LiH (Fm-3m), (110) surface, 4.2 Å film / rSCAN / calculated VBM–CBM gap 3.0 eV
M'-YTaO4, (0 1 0) surface, slab thickness = 16.6 Å / DFT-PBE / calculated VBM–CBM gap 4.1 eV [measured: bulk YTaO4 (P2/c): band gap 5.1 eV (powder, absorption edge and luminescence excitation)]
L10 MnGa (P4/mmm, No. 123), (1 1 0) surface, slab thickness = 11.5 Å / DFT-PBE / calculated VBM–CBM gap 0.0 eV
orthorhombic SiGe (Iba2, No. 45), (1 0 0) surface, H-passivated thin film, t = 13.5 Å / DFT-r2SCAN (remark: doubtful: the gap is so narrow that the bands may be crossed or inverted) / calculated VBM–CBM gap 0.1 eV [measured: Si0.5Ge0.5 (alloy, amorphous): optical gap 1.43 eV (film, hydrogenated a-Si,Ge:H, about 50 at.% Ge, magnetron sputtered, Tauc plot)]
rhombohedral CuAlHf2O6 (R3, No. 146) / DFT-HSE06 / calculated VBM–CBM gap 3.6 eV
monoclinic SnGeS2Se2 (Pm, No. 6), two-dimensional crystal, number of layers: 3 / PBE0@PBE / calculated VBM–CBM gap 1.4 eV
B20 RuGe (P213) / DFT-HSE06 (remark: doubtful: the step to a band edge, which was taken from another method's bands, may not hold here) / calculated VBM–CBM gap 0.5 eV [measured: band gap 0.15 eV (B20 cubic, ceramic, electrical resistivity)]
orthorhombic WGeSi (Fmm2, No. 42), (0 1 0) surface, slab thickness = 20.9 Å / DFT-r2SCAN / calculated VBM–CBM gap 0.0 eV